Calculated properties

Q: What does rev-vdW-DF2 give for GdRh2Si2 (I4/mmm)?
A: The energy of formation is -1.10 eV per atom.

Q: What does B3LYP give for magnesium sulphide (F-43m)?
A: The computed least direct gap is 4.87 eV.

Q: What does vdW-DF-cx give for 1:2 ordered perovskite barium magnesium tantalate?
A: The lattice constant a is 5.764 Å and the lattice constant c is 7.083 Å.
In experiments on Ba3MgTa2O9 (P-3m1), a = 5.782, c = 7.067 Å (trigonal).

Task: estimate the vdW-DF-cx result for enargite-type copper thiophosphate.
Answer: lattice constant a 7.195 Å, lattice constant b 6.272 Å and lattice constant c 6.031 Å
As measured, it has a = 7.289, b = 6.334, c = 6.083 Å (single crystal, 296 K, single-crystal XRD, on the paper's own axes).

Task: estimate the PBE0 result for europium oxysulfate (C2/c).
Answer: computed band gap 3.81 eV

Q: What does vdW-DF-cx give for pyrite-type ruthenium diselenide?
A: The volume is 17.5 Å³ per atom.
In experiments on it, the volume is 17.42 Å³/atom (diffraction).

Q: What does r²SCAN give for TiFe (Pm-3m)?
A: The net moment is 0.00 μB per atom.

Task: estimate the HSE06 result for filled skutterudite CeRu4P12 (structure relaxed at the r²SCAN level).
Answer: computed band gap 0.33 eV
In experiments on it, the optical gap is 0.2 eV (filled skutterudite, optical).

Q: What does PBE+D3 give for Ba2SmInSe5 (Cmc21)?
A: The lattice constant a is 4.289 Å, the lattice constant b is 18.781 Å and the lattice constant c is 13.233 Å.
Experimentally, it has a = 4.287, b = 18.805, c = 13.25 Å (153 K, diffraction, on the paper's own axes).

Q: What does revTPSS give for YNiC2 (Amm2)?
A: The lattice constant a is 3.565 Å, the lattice constant b is 4.492 Å and the lattice constant c is 5.988 Å.
As measured, it has a = 3.572, b = 4.507, c = 6.032 Å (single crystal, 320 K, single-crystal X-ray diffraction, on the paper's own axes).

Task: estimate the r2SCAN+D3 result for La4InSbS9 (P4_12_12).
Answer: energy of formation -1.91 eV per atom

Q: What does rev-vdW-DF2 give for beryllium (P6_3/mmc) (remark: the same as without the splitting, since it has no polar mode)?
A: The highest phonon at Γ with LO-TO splitting is 694 cm⁻¹.

Q: What does vdW-DF3-opt2 give for monoclinic tungsten dioxide?
A: The energy of formation is -2.12 eV per atom.
In the lab, it shows a formation enthalpy of -590 kJ/mol (298 K).

Q: What does LAK give for rhombohedral antimony triiodide?
A: The energy of formation is -0.34 eV per atom.
Measurements on it find a formation enthalpy of -0.26 eV per atom (at 298 K).

Task: estimate the AM05 result for spinel CdCr2S4 (Fd-3m).
Answer: net moment 0.86 μB per atom
In the lab, it shows a saturation moment per atom of 0.8286 μB (single crystal, 4.5 K, SQUID magnetometry at 1 T).

Q: What does optB88-vdW give for bütschliite K2Ca(CO3)2?
A: The bulk modulus is 54 GPa.
As measured, it has a bulk modulus of 46.9 GPa (single crystal, 295 K, single-crystal and powder synchrotron XRD in a diamond anvil cell).